First-principles data

GW (G0W0 from HSE06) run on NaAgF6 (R-3, no. 148) finished: calculated band gap = 6.07 eV
PET-OMAD-S (machine-learned potential) run on YInSi2O7 (C2, no. 5) finished: shear modulus (Hill average) = 58.78 GPa, Young's modulus (Hill average) = 155.2 GPa, highest zone-centre vibration of the computed cell = 1057 cm⁻¹, energy of mixing from In2Si2O7 and Y2Si2O7 in the C2/m structure = 4.876 meV/atom, Poisson's ratio (Hill average) = 0.320, longitudinal speed of sound in a polycrystal = 7.018 km/s
PBEsol+SOC run on MgZrAuZn (F-43m, no. 216) finished: lowest optical phonon at the zone centre (negative if imaginary) = 102.4 cm⁻¹
PET-OMat-S (machine-learned potential) run on VNb2CN2 (Amm2, no. 38) finished: lowest optical phonon at the zone centre (negative if imaginary) = 231.3 cm⁻¹
HSE06+D3 run on Hf2TiS6 (P-3m1), -2% biaxial strain in the (0001) plane finished: volume = 20.9 Å³/atom
HSE06 run on Ta2Ge (I4/mcm, no. 140) finished: calculated band gap = 0.00 eV; vs lab value: Ta2Ge (phase not stated): band gap 0 eV (a metal, no gap)
HISS+SOC run on ZrTiS4Br3Cl (P1, no. 1) finished: calculated band gap = 2.46 eV
PET-OMAD-S+D3(BJ) (machine-learned potential) run on BaMgZrSe4 (P4/nbm, no. 125) finished: volume = 29.1 Å³/atom
r²SCAN+rVV10 run on SnS (tin monosulfide) (Cmc21, no. 36), at 1 gigapascals finished: calculated band gap = 0.89 eV; vs lab value: SnS (orthorhombic (GeS-type, Pnma)) at ambient pressure: band gap 1.16 eV (single crystal, 20 K, x-polarised optical absorption)
PBEsol run on Ag2CdSnTe4 (I-42m, no. 121) finished: volume = 32.8 Å³/atom
GW (G0W0 from r²SCAN) run on Ba2AuSb (R-3m, no. 166) finished: calculated band gap = 1.14 eV
PET-MAD-S 1.6 (machine-learned potential) run on W3VGeSi7 (P4mm, no. 99) finished: volume = 13.3 Å³/atom